Experiment gives C6H16I2N2Pd (C2/c) at ambient pressure a volume of 10.84 Å³/atom (100 K, diffraction). Calculations on C6H16I2N2Pd in C2/c (at 1 GPa) with rVV10 yield an average volume per atom of 10 Å^3/atom.
Calculations on As2TeSeBr2 in Pm, no. 6 with rVV10 yield a hole conductivity effective mass (directional harmonic mean) of 0.933 m_0, a Voigt–Reuss–Hill shear modulus of 12.74 GPa, a Hill-averaged Young's modulus of 32.94 GPa and a ν_VRH of 0.293.
Calculations on AlGa2BN4 in P-6m2, no. 187 with SevenNet-0 (machine-learned potential) (remark: doubtful: it relaxed to a cell whose proportions differ from the given one's by over 8%) yield an E_f of -0.3 eV atom⁻¹.
With mTASK, we obtain for C24H16S2 in P21/c, no. 14 (pressure: 1 GPa) a calculated lowest direct band-gap energy E_dir of 2.413 eV.
With LDA (VWN), we obtain for RuTa2Ge2 in P4/mbm, no. 127 (in the Hf2RuGe2 lattice) a D(E) averaged from about 0.2 eV below to about 0.2 eV above E_F of 0.411 states/eV per atom.
With r²SCANh, we obtain for HgHO in C2/m, no. 12 a calculated bandgap of 0.7 eV.
Calculations on C6H4F4Br2P2 in P-1, no. 2 with DFT-LDA yield a calculated bandgap of 2.6 eV.
With HSE06 hybrid DFT, we obtain for NaKRbAs in P63mc, no. 186 (in the RbKNaSb lattice) a calculated lowest direct band-gap energy E_dir of 0.407 eV and a median optical excitation energy of 2.434 eV.
Calculations on TaVIr10 in Imm2 (+2.4% biaxial strain in the (001) plane) with r2SCAN meta-GGA yield a maximum distance from Ta to its first-shell neighbors of 2.866 Å and a lattice strain Δd/d_0 of the (001) planes of -1.781 %.
Calculations on AuNaCaGeS4 in C2, no. 5 (biaxial ε_∥ = -1.5%, (010) plane) with mBEEF yield a CBM effective mass of 0.63 m_0.
Calculations on CaKClBr2 in Cmcm, no. 63 with r2SCAN meta-GGA yield a B_0 of 23 GPa.
Calculations on CuInBaTe2Se in Cmc21, no. 36 with r2SCAN meta-GGA yield an E_f of -0.9 eV atom⁻¹.